DFT results

Crystal, Symmetry, System, experimental value, Theory, Remark, Result
B6Ba2H4O13, "P21, No. 4", at the r2SCAN geometry, -, HLE17, -, computed least direct gap 7.07 eV
FLi, -, -, band gap = 14.2 eV, HSE06, -, computed band gap 11.5 eV
A15 Mo3Si, Pm-3n, -, -, RPBE, -, bulk modulus 240 GPa
6H-perovskite Ba3O9Sb2Zn, -, -, -, r2SCAN0, "of the electrons alone, at long wavelengths", refractive index 1.89; birefringence 0.0271
ZnTe, F-43m, -, "bulk modulus = 52.8 GPa (zincblende, low-temperature limit)", vdW-DF-cx, -, bulk modulus 48 GPa
O2U, "Fm-3m, No. 225", -, volume = 13.63 Å³/atom (diffraction), PBE, -, volume 13 Å³ per atom
Ge3NaP3, "Pmc21, No. 26", at the r2SCAN geometry, -, evGW0, -, computed least direct gap 2.39 eV
Ca2N, "R-3m, No. 166", -, -, B3LYP, -, elastic constant C33 54.7 GPa; elastic constant C44 2.8 GPa; elastic constant C66 37.7 GPa
rock-salt PbSe, -, -, "a = 6.124 Å (halite, 298 K)", PBEsol, -, lattice constant a 6.100 Å
TaCl4, C2/m, -, -, r2SCAN+D4, -, computed band gap 1.4 eV
orthorhombic La4Ni3O10, "Cmce, No. 64", -, -, r2SCAN, -, net magnetic moment 0.2 μB per atom
A15 SnV3, -, -, -, r2SCAN+D3, in its own antiferromagnetic order, net magnetic moment 0.0 μB per atom
rock-salt CTi, "Fm-3m, No. 225", -, a = 4.32 Å, HSEsol, -, lattice constant a 4.279 Å
monazite-(Nd) (NdO4P), -, -, "static permittivity = 10.3 (ceramic, microwave frequency)", PBEsol, -, static dielectric constant 11
hcp Hf, -, -, "C33 = 197 GPa (hexagonal, single crystal, 298 K), C44 = 55.7 GPa (hcp, 298 K), C66 = 52 GPa (single crystal, 298 K)", vdW-DF2, -, elastic constant C33 184 GPa; elastic constant C44 49.0 GPa; elastic constant C66 51.4 GPa
rock-salt SeYb, -, -, -, HSE06+D3, -, computed least direct gap 1.21 eV